| Compound | Space group | Functional | Result | experiment |
|---|---|---|---|---|
| Ca₂RuIr₃Ga₄ | P-4m2 | r2SCAN | nearest neighbours (Ir–Ga) 2.47 Å; nearest neighbours (Ru–Ga) 2.48 Å; nearest neighbours (Ca–Ru) 3.20 Å | - |
| Heusler LiAg₂Sn | - | r2SCAN | volume 18.1 Å³/atom | volume 17.90 Å³/atom (293 K, diffraction) |
| cobalt(II) hexafluoroantimonate (CoSb₂F₁₂) | P-1 | r2SCAN+U+rVV10 | shear modulus 19.1 GPa; Young's modulus 46.8 GPa; Poisson ratio 0.23; density 4.59 g/cm³; hydrostatic bulk modulus 27.8 GPa; universal anisotropy index 0.46 | - |
| InV2Cl6 | P-31m | r2SCAN+U+rVV10 | net magnetic moment 0.56 μB/atom | - |
| Ca3Zn4Sn2 | C2/m | r2SCAN | formation energy -0.48 eV/atom | - |
| AgAu3Zn4 | R-3m | r2SCAN | unscreened plasma energy of free electrons 8.78 eV; least unscreened plasma energy over polarisations 8.46 eV; lowest plasmon 11.54 eV; plasmonic quality −ε1/ε2 at 633 nm 1.3; sunlight absorbed by an opaque piece 18 %; daylight through a 10 nm film 32 % | - |
| TiCu₄In | F-43m | r2SCAN | largest spin moment within a sphere 0.87 μB | - |
| C₁₉H₁₁Cl₂MnN₃ | P-1 | r2SCAN+rVV10 | computed least direct gap 1.21 eV | - |
| La₄Bi₄O₃S₈F | I-42m | r2SCAN+rVV10 | electrons per atom (filled shells, F 2p) 5.4; band centre from the Fermi level (filled shells, F 2p) -7.29 eV | - |
| Cd₂AsCl | Pmma | r2SCAN+rVV10 shifted to the HSE06 gap | refractive index at long wavelengths 2.44; electronic permittivity 5.96; refractive index at 589 nm 2.78; birefringence at long wavelengths 0.142; birefringence at 589 nm 0.345; onset of direct absorption at 1 per μm 2.17 eV | - |
| KPbSCl | R3m | r2SCAN shifted to the HSE06 gap+SOC | refractive index at 589 nm (across c) 2.45; refractive index at 589 nm (along c) 2.22 | - |
| La₃IrPt₂ | C2/m | r2SCAN | absorption of a small sphere in water (400 to 700 nm) 15 μm²/μm³; absorption of a small sphere in water (700 to 1350 nm) 8.6 μm²/μm³ | - |
| YNiSn₂ | Immm | r2SCAN | electrons per atom (filled shells, Y 4d) 2.2; band centre from the Fermi level (filled shells, Y 4d) -2.51 eV; electrons per atom (filled shells, Ni 3d) 8.9; band centre from the Fermi level (filled shells, Ni 3d) -2.12 eV; electrons per atom (filled shells, Sn 5s) 1.4; band centre from the Fermi level (filled shells, Sn 5s) -7.87 eV | - |
| In₅Ga₂Bi₄ | P-1 | r2SCAN+rVV10 | bulk modulus 35 GPa | - |
| MnTeS | R-3m | r2SCAN+rVV10 | nearest neighbours (Mn–S) 2.37 Å; nearest neighbours (Mn–Te) 2.69 Å | - |
| NaAlH₃ | Imm2 | r2SCAN | volume 14.4 Å³/atom | - |
| Rb₃InBr₄ | I4/mmm | r2SCAN+rVV10 shifted to the HSE06 gap | refractive index at 589 nm (across c) 1.91; refractive index at 589 nm (along c) 1.84 | - |
| Hf₂TiPtN | P4/mmm | r2SCAN | permittivity at 633 nm (ε1) 2.4; permittivity at 633 nm (ε2) 18 | - |
| NaLiHgTe2 | C2/m | r2SCAN+rVV10 | electrons per atom (filled shells, Hg 5d) 10; band centre from the valence band top (filled shells, Hg 5d) -6.87 eV; electrons per atom (filled shells, Te 5s) 1.8; band centre from the valence band top (filled shells, Te 5s) -10.69 eV; electrons per atom (filled shells, Te 5p) 5.1; band centre from the valence band top (filled shells, Te 5p) -1.79 eV | - |
| Sc₄TiPd₅ | P4/mmm | r2SCAN | field gradient Vzz (Ti) -0.60 ×10²¹ V/m²; field gradient's asymmetry (Ti) 0.00; quadrupole coupling size (Ti) 3.60 MHz; highest NQR line (Ti) 0.770 MHz | - |
| Sr₂LaGe₆ | P6/mmm | r2SCAN | width of hyperbolic range 0.00 eV; mean interband ε2 from 800 to 2500 nm 37 | - |
| Na₃Pa₂NbN₆ | C2/m | r2SCAN | volume 14.3 Å³/atom | - |
| Y4MgAg2Zn | R-3m | r2SCAN | interband ε2 (0.5 eV) 43; interband ε2 (0.75 eV) 29; interband ε2 (1 eV) 24; interband ε2 (1.25 eV) 16; interband ε2 (1.5 eV) 13; interband ε2 (2 eV) 12 | - |
| Fr₂NaGdI₆ | Fm-3m | r2SCAN+rVV10 shifted to the HSE06 gap | onset of direct absorption at 10 per μm 5.01 eV; direct absorption at 589 nm 0.00 per μm; efficiency of an ideal solar cell 0.5 μm thick by direct absorption 0.0 % | - |